First-principles data

Q: What does r²SCAN give for Cr₂BaTl₂O₈ (R3̄m, #166)?
A: The volume is 16.4 Å3/atom.

Q: What does r²SCAN give for Fe₂LuSiC (Cmcm, #63) (spin-unpolarized)?
A: The volume is 12.4 Å3/atom.

Task: estimate the r²SCAN result for ε1-Cu₃Ge (Pmmn, #59).
Answer: volume 12.4 Å3/atom

Q: What does r²SCAN+rVV10 give for AgLaTe₂ (P4̄2₁m, #113)?
A: The volume is 33.1 Å3/atom.

Task: estimate the r²SCAN result for DyCu2Si2 (I4/mmm).
Answer: volume 15.5 Å3/atom

Task: estimate the r²SCAN+rVV10 result for BiK₃As₆Se₁₂ (P3̄, #147).
Answer: volume 28.6 Å3/atom

Task: estimate the r²SCAN result for TaIrO₄ (P2₁2₁2, #18).
Answer: volume 11.0 Å3/atom

Q: What does r²SCAN give for Rb26Si6O25 (P-3)?
A: The volume is 21.5 Å3/atom.

Task: estimate the r²SCAN result for CsAuI₄O₁₂ (I4̄, #82).
Answer: volume 20.4 Å3/atom
Experimentally, CsAuI4O12 (C2) has a volume of 17.16 Å³/atom (293 K, diffraction).

Task: estimate the r²SCAN result for NiY₃ (Pnma, #62) (spin-unpolarized).
Answer: volume 26.5 Å3/atom

Task: estimate the vdW-DF3-opt2 result for BiLa₂Br₂ (R3̄m, #166).
Answer: volume 35.0 Å3/atom

Task: estimate the r²SCAN result for SnB2O5 (C2).
Answer: volume 16.4 Å3/atom